Simulation summary

- hexagonal ordered Ge1.5Si1.5N4 (space group P-6), C atom occupying a N lattice site (next to 2 Ge and 1 Si), 1 in 16: optB86b-vdW (remark: doubtful: it includes the strain energy of another functional's geometry) energy of substitution 3.2 eV
- rhombohedral Bi (space group R-3m), (11-20) surface, 11.5 Å film: PBEsol+D3(BJ) (remark: doubtful: it includes the strain energy of another functional's geometry) surface energy 0.7 J/m^2; vs observed: Bi (phase not stated): mean surface energy = 0.55 J/m² (523 K)
- rock-salt LiCl (space group Fm-3m), Pb substituting for Li, 1 in 16: PBEsol lattice parameter along the a axis 5.207 Å, average distance from the dopant site to its 6 nearest neighbors 2.894 Å, relative change in mean atomic volume 8.827 %
- tolbachite (CuCl2) (space group C2/m), sheet, 1 layer: PBE+D3(BJ) maximum local spin moment 0.518 μ_B
- SnC7 (space group P-43m), Sb substituting for Sn, 1 in 4: r2SCAN+D3(BJ) calculated widest gap in the density of states around E_F 0.983 eV, calculated energy gap between occupied and unoccupied states 0.000 eV
- δ-WN (space group P-6m2): PBE lattice parameter along the a axis 2.865 Å, lattice parameter c 2.912 Å, mass density 15.87 g/cm³, average nearest-neighbor distance ⟨d_NN⟩ 2.204 Å, smallest interatomic separation 2.204 Å; vs observed: a = 2.893, c = 2.826 Å (delta, hexagonal), density = 15940 kg/m³ (hexagonal)
- (100)-oriented MnP-type VS surface, 11.7 Å film: PBE work function φ 5.0 eV
- (100)-oriented tetragonal TiHfSr2O6 surface (space group I4/m), 11.2 Å film: PBEsol ionization potential (IP) 6.2 eV
- orthorhombic MoWSTe3 (space group Pmc2_1), sheet, 1 layer: LDA calculated lowest direct band-gap energy E_dir 1.113 eV
- monoclinic VWNb2O8 (space group P2/m): r²SCAN electronic DOS in a window of about ±0.4 eV centered on the Fermi energy 0.386 states/eV per atom, spin polarization near the Fermi level 33.67 %, maximum local spin moment 1.252 μ_B
- Au (space group Im-3m), (110) surface, 7.0 Å film: PBEsol electronic DOS in a window of about ±0.2 eV centered on the Fermi energy 0.323 states/eV per atom
- (11-20)-oriented hexagonal Ag3Pd surface (space group P-6m2), 8.5 Å film: PET-MAD-S 1.6 (machine-learned potential) surface energy 1.2 J/m^2
- (100)-oriented orthorhombic LiC surface (space group Immm), 7.3 Å film: HSE06@PBE EA 2.1 eV
- cubic Pb3SiGe4 (space group P-43m): PBEsol volume per atom 29 A^3/atom
- zincblende InN: PBE polycrystalline longitudinal sound velocity 5.338 km/s, polycrystalline transverse sound velocity 2.783 km/s, Debye characteristic temperature from elastic data 367.0 K; vs observed: InN (wurtzite, P63mc): Debye temperature = 660 K (calorimetric, calorimetry)
- hexagonal ordered Sn1.5Ge1.5N4 (space group P-6): PBEsol volume per atom 14 A^3/atom
- monoclinic HfSSe (space group P2_1/m): LDA calculated widest gap in the density of states around E_F 0.603 eV, calculated energy gap between occupied and unoccupied states 0.603 eV
- tetragonal ordered Hf0.5Ti0.5N (space group P4/mmm): PBEsol volume per atom 10 A^3/atom
- (001)-oriented orthorhombic TiLaGe2 surface (space group Cmcm), 8.3 Å film: PBEsol electronic DOS in a window of about ±0.2 eV centered on the Fermi energy 1.103 states/eV per atom
- (010)-oriented monoclinic Al6MoTi surface (space group C2/m), 9.5 Å film: EAM (force field) surface energy 1.1 J/m^2
- tetragonal ordered W0.75Mo0.25O3 (space group P4), Ta atom occupying a W lattice site (site 2 of 3), 1 in 6: PET-OMAD-S (machine-learned potential) energy of substitution -0.8 eV
- rhombohedral IrRuSi4 (space group R-3m): PBEsol volume per atom 15 A^3/atom
- (11-20)-oriented rhombohedral AlGaO3 surface (space group R3c), 4.9 Å film: PBEsol ionization potential (IP) 6.8 eV
- α-MoSi2 (space group I4/mmm): vdW-DF-C09 volume per atom 14 A^3/atom; vs observed: volume = 13.42 Å³/atom (diffraction)